BBr₂KMgO₃Zn (#146) was studied in PBE0 (remark: without LO-TO splitting), where its highest-frequency Γ mode without LO–TO splitting equals 1283 cm⁻¹.
intermetallic Cd₇Sn (#225) was studied in HSE12 (remark: without LO-TO splitting), where its highest-frequency Γ mode without LO–TO splitting equals 127 cm⁻¹.
GeHf₂N (#194) was studied in PBEsol (remark: without LO-TO splitting), where its highest-frequency Γ mode without LO–TO splitting equals 548 cm⁻¹.
Within r2SCAN, SrVP2O8 (C2/m) (remark: without LO-TO splitting) is found to have a highest-frequency Γ mode without LO–TO splitting of 1184 cm⁻¹.
SiW (P4/nmm) was studied in r2SCAN (remark: without LO-TO splitting), where its highest-frequency Γ mode without LO–TO splitting equals 390 cm⁻¹.
Within r2SCAN, BaCaSbF (P4/nmm) (remark: without LO-TO splitting) is found to have a highest-frequency Γ mode without LO–TO splitting of 237 cm⁻¹.
Within rVV10, the hafnium titanium sulfide HfTiS₆ (#6) (remark: without LO-TO splitting) is found to have a highest-frequency Γ mode without LO–TO splitting of 534 cm⁻¹.
the titanium tantalum nitride Ti₃TaN (#221) was studied in LDA+U (remark: without LO-TO splitting), where its highest-frequency Γ mode without LO–TO splitting equals 616 cm⁻¹.
Within r2SCAN, intermetallic Hf₄Nb₄ZnIn (#65) (remark: without LO-TO splitting) is found to have a highest-frequency Γ mode without LO–TO splitting of 224 cm⁻¹.
Within r2SCAN, beta-BeO (remark: without LO-TO splitting) is found to have a highest-frequency Γ mode without LO–TO splitting of 989 cm⁻¹. Measurements on BeO (bromellite, P63mc) find a highest zone-centre phonon of 1097 cm⁻¹ (Raman).
Within HSE06, the rubidium silver iridium chloride Rb₂AgIrCl₆ (#87) (remark: without LO-TO splitting) is found to have a highest-frequency Γ mode without LO–TO splitting of 329 cm⁻¹.
Within r2SCAN, Cd₂SSe (#141) (ε_biax = +0.75% in the (001) plane) (remark: without LO-TO splitting) is found to have a highest-frequency Γ mode without LO–TO splitting of 247 cm⁻¹.
Au2SiTe3 (Cmc21) was studied in r²SCAN+D3(BJ) (remark: without LO-TO splitting), where its highest-frequency Γ mode without LO–TO splitting equals 373 cm⁻¹.
AlSeTe (#1) was studied in PBEsol (remark: without LO-TO splitting), where its highest-frequency Γ mode without LO–TO splitting equals 327 cm⁻¹.
Within MACE-MPA-0 (machine-learned potential), intermetallic LaZnGa₃ (#119) (remark: without LO-TO splitting) is found to have a highest-frequency Γ mode without LO–TO splitting of 225 cm⁻¹.
Within rev-vdW-DF2, the lead fluoride PbF₄ (#139) (remark: without LO-TO splitting) is found to have a highest-frequency Γ mode without LO–TO splitting of 566 cm⁻¹.
Within r2SCAN, the indium aluminum phosphide InAlP₂ (#115) (ε_biax = +1% in the (001) plane) (remark: without LO-TO splitting) is found to have a highest-frequency Γ mode without LO–TO splitting of 408 cm⁻¹.
Hg3SeTe2 (Pmm2) was studied in PBEsol (remark: without LO-TO splitting), where its highest-frequency Γ mode without LO–TO splitting equals 165 cm⁻¹.
Within PET-OMat-S (machine-learned potential), LaFeGa5 (P4/mmm) (on the lattice of ScFeGa5) (remark: without LO-TO splitting) is found to have a highest-frequency Γ mode without LO–TO splitting of 311 cm⁻¹.
Within PBEsol, C15 Co₂Ti (+3% biaxial strain parallel to (110), zero out-of-plane strain) (remark: without LO-TO splitting) is found to have a highest-frequency Γ mode without LO–TO splitting of 348 cm⁻¹.
Cd₇S₆Se (#160) was studied in PET-OMAD-S+D3(BJ) (machine-learned potential) (remark: without LO-TO splitting), where its highest-frequency Γ mode without LO–TO splitting equals 305 cm⁻¹.
Within PBEsol, TaVMoRh (F-43m) (remark: without LO-TO splitting) is found to have a highest-frequency Γ mode without LO–TO splitting of 232 cm⁻¹.
skippenite (Bi2Se2Te) (R-3m) (+1.5% biaxial strain in the (0001) plane) was studied in PET-OMat-S+D3(BJ) (machine-learned potential) (remark: without LO-TO splitting), where its highest-frequency Γ mode without LO–TO splitting equals 156 cm⁻¹. Experiment gives unstrained Bi2Se2Te (rhombohedral tetradymite-type, R-3m) a highest zone-centre phonon of 159 cm⁻¹ (300 K, polarised micro-Raman).
CdHg₅Se₂Te₄ (#8) (under an applied pressure of 2 GPa) was studied in PBEsol (remark: without LO-TO splitting), where its highest-frequency Γ mode without LO–TO splitting equals 177 cm⁻¹.